Computed values

compound	space group	system	functional	remark	result	experiment
ordered Sn$_{1.5}$Si$_{0.5}$Pb	P3m1, #156	-	PBEsol	-	density ρ 6.471 g cm⁻³; mean distance to the closest neighbouring atom 2.743 Å; lattice constant a 4.570 Å; c 11.33 Å; average distance from the Pb site to its 4 nearest neighbors 2.856 Å	-
Sr$_3$HfTi$_2$O$_9$	P4/mmm, #123	at 5 GPa	HSEsol	-	theoretical lowest direct bandgap 3.599 eV	-
cadmium antimonide (CdSb)	Pbca, #61	(001) biaxial strain, ε = +0.75%	LDA	-	largest Cd–ligand distance in the first coordination shell 3.058 Å; strain perpendicular to the (001) plane -0.653 %	-
WMoS2Se2	P-6m2	at 6 GPa	r2SCAN	-	theoretical band gap 0.6 eV	WMoS2Se2 (alloy, P63/mmc): optical gap = 1.74 eV (nanostructure, UV-Vis absorbance)
fluorite zirconium dioxide	-	-	PBE+U	-	theoretical band gap 3.4 eV	band gap = 5.8 eV (cubic fluorite, indirect)
sodium germanate (Na$_2$GeO$_3$)	Cmc2$_1$, #36	-	PBEsol	-	atomic volume 14 A^3/atom	volume = 13.83 Å³/atom (diffraction)
ordered Hf$_{0.5}$Zr$_{0.5}$N	P4/mmm, #123	-	revPBE	-	elastic tensor component C$_{13}$ 108.2 GPa; elastic tensor component C$_{33}$ 514.5 GPa; elastic tensor component C$_{44}$ 113.3 GPa; ν (Hill average) 0.251; longitudinal sound speed in the polycrystalline material 6.532 km s⁻¹; transverse elastic wave velocity in the polycrystal 3.765 km s⁻¹	-
Pt2Pd3Ge2Si3	P3m1	at 2.5 GPa	r2SCAN	-	lattice constant a 3.662 Å; c 14.25 Å; density ρ 9.420 g cm⁻³; mean distance to the closest neighbouring atom 2.448 Å; shortest bond length from Si to its first coordination sphere 2.307 Å; largest Si–ligand distance in the first coordination shell 2.806 Å	-
BaAl2	Fd-3m	-	r2SCAN+SOC	-	electronic DOS in a window of about ±0.2 eV centered on the Fermi energy 0.519 states/eV per atom	-
TiMo$_3$Se$_4$Te$_4$	Pm, #6	(001) biaxial strain, ε = -1.2%	rev-vdW-DF2	-	lattice constant a 6.107 Å; b 3.396 Å; c 13.49 Å; density ρ 6.976 g cm⁻³; mean distance to the closest neighbouring atom 2.606 Å; shortest bond length from Ti to its first coordination sphere 2.510 Å	-
Pt$_2$CuAl	P4/mmm, #123	+3% [110] uniaxial strain	PBE	-	electronic DOS in a window of about ±0.2 eV centered on the Fermi energy 0.182 states/eV per atom; Fermi-surface average of v$_F$ 6.314 10⁵ m/s; energy difference ΔE with respect to the unstrained lattice 7.704 meV atom⁻¹; σ$_{uniaxial}$ (tensile > 0) 5.500 GPa	-
YAl$_3$N$_4$	Cm, #8	-	B3LYP	-	theoretical band gap 4.3 eV	-
NiCu3	Cmmm	at 3 GPa	vdW-DF-cx	-	electronic DOS in a window of about ±0.2 eV centered on the Fermi energy 0.500 states/eV per atom; Fermi-surface average of v$_F$ 5.565 10⁵ m/s	-
A15 Zr$_3$Au	Pm-3n, #223	-	PBE	-	electronic DOS in a window of about ±0.2 eV centered on the Fermi energy 1.049 states/eV per atom	-
MnRu$_2$NiAl$_4$	Cmmm, #65	-	PBEsol	-	heat of formation -0.6 eV atom⁻¹	-
FeNiAl$_5$	Amm2, #38	-	PBE	-	atomic volume 14 A^3/atom	-
ordered CoSn$_{0.5}$Si$_{0.5}$	Imm2, #44	(100) biaxial strain, ε = -3%	PBEsol	-	electronic DOS in a window of about ±0.4 eV centered on the Fermi energy 0.648 states/eV per atom	-
Zr$_2$NO	R-3m, #166	-	PBE	-	theoretical band gap 0.0 eV	-
YScAl2N4	P2/m	-1.5% biaxial strain in the (001) plane, other dimensions held	SevenNet-0 (machine-learned potential)	-	energy difference ΔE with respect to the unstrained lattice 8.458 meV atom⁻¹; average in-plane normal stress (+ tensile, − compressive) -8.534 GPa	-
HfSn$_2$GeO$_8$	Cm, #8	-	SevenNet-0 (machine-learned potential)	-	atomic volume 13 A^3/atom	-
Sr2NiBi2O6	Cmce	-	r2SCAN	-	net spin moment 0.0 μ_B/atom	-
Ga$_2$AlP$_3$	P3m1, #156	(0001) biaxial strain, ε = -1%	HSE06@PBE	-	theoretical band gap 2.2 eV	-
Ca2N	R-3m	at 1.5 GPa	PET-OMAD-S (machine-learned potential)	-	atomic volume 22 A^3/atom	Ca2N (R-3m) at ambient pressure: volume = 24.02 Å³/atom (298 K, diffraction)
Hf$_3$VO$_8$	Immm, #71	-	PBEsol	-	atomic volume 12 A^3/atom	-
ordered Hg$_{0.25}$Zn$_{0.75}$S	Pm, #6	(010) biaxial strain, ε = +1%	Stillinger-Weber (force field)	without LO-TO splitting	highest optical phonon frequency at Γ 458 1/cm	-
SnSi3O8	Cmmm	+2% biaxial strain in the (001) plane	PET-OMat-S (machine-learned potential)	-	atomic volume 9 A^3/atom	-
PbAl$_2$HfO$_6$	I-42m, #121	-	PBE	doubtful: it includes the strain energy of another functional's geometry	heat of formation -2.6 eV atom⁻¹	-
VFeS$_2$F$_2$	Pmm2, #25	-	SCAN	doubtful: it includes the strain energy of another functional's geometry	heat of formation -1.5 eV atom⁻¹	-
Cu$_2$AsCl	P3m1, #156	-	PBE	doubtful	c 7.236 Å	-
shandite Co$_3$Sn$_2$S$_2$	-	(10-10) biaxial strain, ε = +1.5%	PBE	-	atomic volume 16 A^3/atom	unstrained Co3Sn2S2 (R-3m): volume = 15.54 Å³/atom (diffraction)
BiAsO4	I-4	-	MACE-MPA-0 (machine-learned potential)	without LO-TO splitting	highest optical phonon frequency at Γ 790 1/cm	-
AuB$_3$As$_3$	Pm, #6	-	PET-MAD-S 1.6 (machine-learned potential)	-	minimum optical phonon frequency ω$_{min}$ at the Γ point (imaginary modes negative) -100.1 1/cm	-